We ran LAK on rock-salt RbI (Fm-3m) and found that its longitudinal elastic wave velocity is 2.48 km s⁻¹, its shear-wave speed is 1.32 km s⁻¹ and its T_D is 110 K. Measurements on it find a longitudinal speed of sound of 2.24 km/s (298 K), a transverse speed of sound of 1.198 km/s (298 K) and a Debye temperature of 102 K (from elastic constants).

When YAG (YAG) is calculated with SCAN (remark: without LO-TO splitting), the highest phonon wavenumber at q = 0 (without LO–TO splitting) is 875 1/cm. Experiment gives Y3Al5O12 (Ia-3d) a highest zone-centre phonon of 857 cm⁻¹ (garnet, powder, 300 K, Raman spectroscopy).

When orthorhombic I (Cmce) is calculated with r²SCAN+D3, the longitudinal elastic wave velocity is 2.14 km s⁻¹, the shear-wave speed is 1.27 km s⁻¹ and the T_D is 109 K. Experimentally, it has a Debye temperature of 106 K (calorimetric, heat capacity Debye fit).

When pyrite-type platinum diarsenide is calculated with r²SCAN+rVV10, the volume per atom is 17.9 Å3/atom. Measurements on PtAs2 (Pa-3) find a volume of 17.70 Å³/atom (diffraction).

We ran OFR2 on B2 nickel monoaluminide (Pm-3m, no. 221) and found that its volume per atom is 11.7 Å3/atom. Experiment gives it a volume of 11.96 Å³/atom (diffraction).

When potassium lead chloride (KPb2Cl5) (P21/c, no. 14) is calculated with optB88-vdW (remark: it relaxed far from the starting structure), the length of lattice vector a is 8.844 Å, the unit-cell parameter b is 7.932 Å, the unit-cell parameter c is 12.525 Å and the β is 90.03 degrees.

We ran GGA-PBE on zircon-type yttrium arsenate and found that its E_form is -2.38 eV atom⁻¹.

When Rb2CuVS4 (Fddd) (on the r2SCAN+rVV10 structure) is calculated with mBJ, the calculated E_gap is 1.62 eV.

When Fe2SiO4 (Pnma) is calculated with r²SCAN+D3 (remark: D3 may have made this false), the volume per atom is 10.9 Å3/atom. In experiments on it, the volume is 10.94 Å³/atom (153 K, diffraction).

When Nb3Ir (Pm-3n, no. 223) is calculated with r²SCAN, the net magnetic moment μ is 0.00 μB/atom.

We ran rVV10 on copper iron selenide (CuFeSe2) (P-42m, no. 111) and found that its E_form is -0.22 eV atom⁻¹.

When LiInS2 (Pna21) is calculated with r²SCAN+rVV10, the E_form is -1.12 eV atom⁻¹.

We ran HSE on iridarsenite (IrAs2) (P21/c) and found that its volume per atom is 17.4 Å3/atom. Experimentally, it has a volume of 17.34 Å³/atom (diffraction).

When green phase BaTm2CuO5 is calculated with HSE06+D3 (remark: in its own antiferromagnetic order; 4f moments left out), the net magnetic moment μ is 0.00 μB/atom.

When chalcopyrite CuAlS2 (I-42d) is calculated with RPBE, the incompressibility is 71 GPa. When it is measured, the bulk modulus is 99 GPa (300 K, X-ray diffraction under pressure).

We ran HSE on rocksalt sodium fluoride and found that its TO phonon frequency at Γ is 238 1/cm. Experimentally, it has a zone-centre TO phonon of 238.9 cm⁻¹.